DFT results

When C1 W1 Zr1 (P-62m) is calculated with WC (remark: doubtful: it includes the strain energy of another functional's geometry), the enthalpy of formation is 0.04 eV per atom.
We ran HSE06 on Ga1 Ir2 Zn1 (P4/mmm) and found that its lowest Γ-point phonon frequency excluding acoustic modes (imaginary reported as negative) is 103.3 1/cm.
We ran HSE06 on B3 C1 Fe8 (P422) and found that its density of states N(E) averaged over approximately EF ± 0.4 eV is 0.285 states/eV per atom, its spin polarization around the Fermi energy is -23.26 % and its largest local magnetic moment (spin contribution) is 2.991 μ_B.
When B19 TiPd (under biaxial strain of +1.2% in the (100) plane) is calculated with LDA, the lowest Γ-point phonon frequency excluding acoustic modes (imaginary reported as negative) is 71.97 1/cm.
When Br1 Ca2 Cu1 O2 (R-3m) is calculated with r2SCAN, the lowest Γ-point phonon frequency excluding acoustic modes (imaginary reported as negative) is 84.32 1/cm, the orientation-averaged phonon thermal conductivity at 300 K is 5.929 W/m·K, the 300 K lattice thermal conductivity (LTC) transverse to the c axis is 6.426 W/m·K, the c-axis lattice thermal conductivity at 300 K is 4.935 W/m·K and the orientation-averaged phonon thermal conductivity at 300 K for isotopically pure material is 6.033 W/m·K.
When Se1 Si1 Y2 (R-3m) is calculated with PBEsol, the Debye temperature from elastic constants is 334.4 K.
We ran optPBE-vdW on In1 Ir1 Ni1 Sc1 (F-43m) and found that its enthalpy of formation is -0.55 eV per atom.
When F6 Mo1 Na1 Tl2 (Fm-3m) is calculated with LDA (VWN), the magnetic moment is 0.30 μB per atom.
We ran HISS on Cl1 Cs1 H1 O1 Rb1 (P1) (+1.5% equibiaxial strain in (001), other strain components zero) and found that its lowest Γ-point phonon frequency excluding acoustic modes (imaginary reported as negative) is 35.19 1/cm.
We ran PBEsol on Ca1 F6 He2 Hf1 (Fm-3m) (remark: doubtful) and found that its reciprocal of the direction-averaged inverse hole effective mass is 4.564 mₑ.
We ran r2SCAN on Al3 B2 Ga3 Sb8 (R3m) and found that its enthalpy of formation is 0.02 eV per atom.
When As3 Nb3 P2 Sb1 Ta3 (C2) is calculated with PET-OMat-S (machine-learned potential), the enthalpy of formation is -0.56 eV per atom.
We ran PBEsol on Mg4 O1 Se3 (Pm-3m) and found that its V/N is 18.0 Å3/atom.
We ran r2SCAN on Mg1 Zr3 (I4/mmm) (under biaxial strain of -0.75% in the (001) plane) and found that its V/N is 22.3 Å3/atom.
In experiments on unstrained PdTe (P63/mmc), the volume is 21.17 Å³/atom (diffraction). We ran HISS on kotulskite (PdTe) (P6_3/mmc) (uniaxial [0001] strain of -1.5%) and found that its V/N is 21.1 Å3/atom.
We ran SG4 on Cu2 P1 (Fm-3m) and found that its density of states N(E) averaged over approximately EF ± 0.2 eV is 0.383 states/eV per atom, its average band velocity magnitude at EF is 7.885 10⁵ m/s, its G_VRH is 52.54 GPa, its polycrystalline Young's modulus (Hill) is 140.2 GPa, its C11 is 197.7 GPa and its C12 is 113.2 GPa.
When Cd1 Ga2 O6 Si1 (R3) is calculated with PBEsol (remark: doubtful), the reciprocal of the direction-averaged inverse hole effective mass is 1.979 mₑ.
When Cu1 Hf1 N2 (I4_1/amd) is calculated with PBEsol+DMFT, the max. long-lived d moment (PM state) is 0.022 μ_B, the maximum instantaneous local moment of a d shell is 0.441 μ_B and the mass enhancement m*/m is 1.006.
As measured, unstrained Ca1 O2 (tetragonal, I4/mmm) has a refractive index of 1.895 (at 589 nm). We ran r²SCAN+D4 on Ca1 O2 (C2/c) (uniaxial [010] strain of +3%) and found that its lowest Γ-point phonon frequency excluding acoustic modes (imaginary reported as negative) is 173.7 1/cm, its direction-averaged optical dielectric constant is 3.203 and its static refractive index n(0) averaged over directions is 1.790.
When SrCaNBr (P-3m1) (on the lattice of SrCaNI) is calculated with PBEsol (remark: without LO-TO splitting), the top zone-centre optical mode is 428 1/cm.
We ran MACE-MPA-0+D3(BJ) (machine-learned potential) on Ag2 Ge1 S3 Te1 Zn1 (Cm) and found that its G_VRH is 13.00 GPa, its polycrystalline Young's modulus (Hill) is 36.24 GPa, its ν_VRH is 0.393, its longitudinal wave velocity of the polycrystalline aggregate is 3.763 km s⁻¹, its transverse acoustic velocity vT in polycrystalline form is 1.578 km s⁻¹ and its Debye temperature from elastic constants is 186.9 K.
We ran MS-PBEl on Al2 Zn1 Zr1 (P4/mmm) (at a pressure of 1.5 GPa) and found that its V/N is 16.6 Å3/atom.
When Al1 In1 N1 Sb1 (R3m) is calculated with PBEsol, the V/N is 19.4 Å3/atom.
When Hf1 N1 Zr2 (Immm) (in the unit cell of Zr2TiN) is calculated with LAK, the density of states N(E) averaged over approximately EF ± 0.2 eV is 0.510 states/eV per atom and the average band velocity magnitude at EF is 3.937 10⁵ m/s.